GGA-PBEsol run on V2ErRb3O8 (No. 164), (11-20) in-plane biaxial strain of -1.2% (remark: not the ground state) finished: computed band gap = 0.7 eV
HSE run on InCoCa (No. 62) finished: density of electronic states g(E) within roughly 0.4 eV on either side of the Fermi level = 0.605 states/eV per atom
PET-MAD-S 1.6 (machine-learned potential) run on Li6UO6 (R-3m), +1% biaxial strain in the (0001) plane finished: strain energy = 1.308 meV per atom, mean in-plane normal stress in the tension-positive convention = 1.797 GPa
r²SCAN run on chalcopyrite MgSiP2 (I-42d) finished: atomic volume = 21 Å³ per atom [measured: volume = 20.65 Å³/atom (diffraction)]
PBEsol+SOC run on CdMnMg2SeTe3 (No. 6) (remark: not the ground state) finished: total magnetic moment per atom = 0.6 μB/atom
LDA run on Zn3Al2S5Se (R3) finished: hole eff. mass (directional harmonic avg.) = 1.226 mₑ
HSE06+D3(BJ) run on C3Se2 (No. 64), keeping the C3S2 lattice finished: computed band gap = 1.8 eV
rev-vdW-DF2 run on Ca2Al2Te5 (P-3m1), -1.6% biaxial strain in the (0001) plane finished: strain energy = 3.733 meV per atom, mean in-plane normal stress in the tension-positive convention = -1.150 GPa
GGA-PBEsol run on NaCl finished: static dielectric constant κ = 6 [measured: static permittivity = 5.62 (293 K, at 2 MHz)]
PBEsol+DMFT run on Mn2PdCoFe4 (No. 139) finished: maximum dynamically screened moment of a d shell in the paramagnetic state = 1.108 Bohr magnetons, maximum instantaneous local moment of a d shell = 2.224 Bohr magnetons, mass enhancement m*/m = 2.383
LDA run on VO2 (No. 205) (remark: doubtful: it includes the strain energy of another functional's geometry) finished: ΔEf = -2.7 eV atom⁻¹ [measured: VO2 (P21/c): formation enthalpy = -713 kJ/mol (298 K)]
LDA run on InNi4 (No. 74) (remark: doubtful: it includes the strain energy of another functional's geometry) finished: ΔEf = 0.0 eV atom⁻¹
rVV10 run on C8H10N2O6 (No. 1), uniaxial [100] strain of -1.2% (remark: doubtful) finished: electron effective mass m* = 5.25 mₑ
GW (G0W0@HSE06) run on rhombohedral BiAlO3 (R3c), +2% biaxial strain in the (10-10) plane (remark: doubtful: the step to a band edge, which was taken from another method's bands, may not hold here) finished: computed band gap = 4.4 eV
HSE06+D3 run on C4H20B4Cl2P2O6 (No. 2) (remark: doubtful) finished: electron effective mass m* = 7.42 mₑ
GGA-PBEsol run on cubic TiS2 (Fd-3m), +2.25% shear strain between [001] and [110] finished: reflectance at 589 nm = 37.92 %, refractive index n (λ = 589 nm) = 2.224, extinction coefficient at 589 nm = 1.984, refractive index n (λ = 193 nm) = 1.119, extinction coefficient at 193 nm = 1.821 [measured: unstrained TiS2 (P-3m1): refractive index = 3.79 (at 589 nm, only one index listed)]
revM11 run on Pb2ZrCaO6 (No. 216), keeping the CaTiPb2O6 lattice finished: computed band gap = 9.9 eV
PET-OMat-S (machine-learned potential) run on Sn3AuSr (No. 107) finished: compression modulus = 51 GPa
GGA-PBEsol run on MnTe (No. 216) finished: orbital moment m_orb of the most strongly magnetic element = 0.031 Bohr magnetons
r²SCANh run on C8H6N2O2S4 (P-1) finished: computed band gap = 1.8 eV
rVV10 run on C10H8ClP3 (P-1) finished: electron effective mass m* = 2.37 mₑ
PET-OMat-S (machine-learned potential) run on Pd3Ag5 (No. 38) (remark: without LO-TO splitting) finished: highest-frequency Γ mode without LO–TO splitting = 182 cm^-1
PET-MAD-S 1.6+D3(BJ) (machine-learned potential) run on C6H9FO4 (No. 19), P = 6 GPa (remark: without LO-TO splitting) finished: highest-frequency Γ mode without LO–TO splitting = 3316 cm^-1
MACE-MPA-0 (machine-learned potential) run on In3NAs2 (No. 44) finished: atomic volume = 24 Å³ per atom